First-principles data

Crystal, Symmetry, Case, Theory, Remark, Calculated band gap [eV], observed
Ni3Pd, Pmmn, no spin, r2SCAN, -, 0.00, -
rhombohedral ordered Mg0.5Zn0.5O, R-3m, "-4.5% biaxial strain in the (0001) plane, other dimensions held", GW (G₀W₀@PBEsol), -, 5.32, "Mg0.5Zn0.5O (alloy, P63mc): band gap 4.5 eV (film)"
rhombohedral CaBe3O8, R-3, -, HSE06@PBE, -, 4.46, -
orthorhombic SnS, Pnma, -, GW (G₀W₀@PBE), "doubtful: the k-points may have missed a band edge, or a crossing of bands", 0.85, "band gap 1.09 eV (orthorhombic, 300 K)"
orthorhombic MnCoP, Pnma, -, LDA (VWN), -, 0.00, -
orthorhombic RuNb3O8, Immm, on the lattice of HfNb3O8, SCAN, -, 0.00, -
SnSi3, P3m1, -0.8% uniaxial strain along [11-20], PBEsol, -, 0.00, -
monoclinic PbGe2SiO8, C2, -0.5% uniaxial strain along [100], PBE, -, 1.71, -
rhombohedral ordered Sc0.75Ga0.25N, R-3m, -, PBE, -, 0.53, -
α-Sn2P2O7, -, -1% biaxial strain in the (001) plane, PBEsol, -, 3.14, -
monoclinic ordered Ba0.5Sr0.5TiO3, Cm, +1.5% biaxial strain in the (001) plane, PBE, -, 2.15, "Ba0.5Sr0.5TiO3 (alloy, Pm-3m): optical gap 3.96 eV (film)"
rutile HfO2, -, -, HSE06, -, 5.52, "HfO2 (monoclinic, P21/c): band gap 5.7 eV"
trigonal SrMn2P2, P-3m1, -, r2SCAN, -, 0.00, -
trigonal Cd2PCl, P3m1, on the lattice of Hg2PCl, r2SCAN, -, 0.00, -
tetragonal ordered PbZr0.5Ti0.5O2S, I4mm, -, LDA, -, 1.19, -
trigonal Pb3Si2C3, P3m1, -, PBE, -, 0.00, -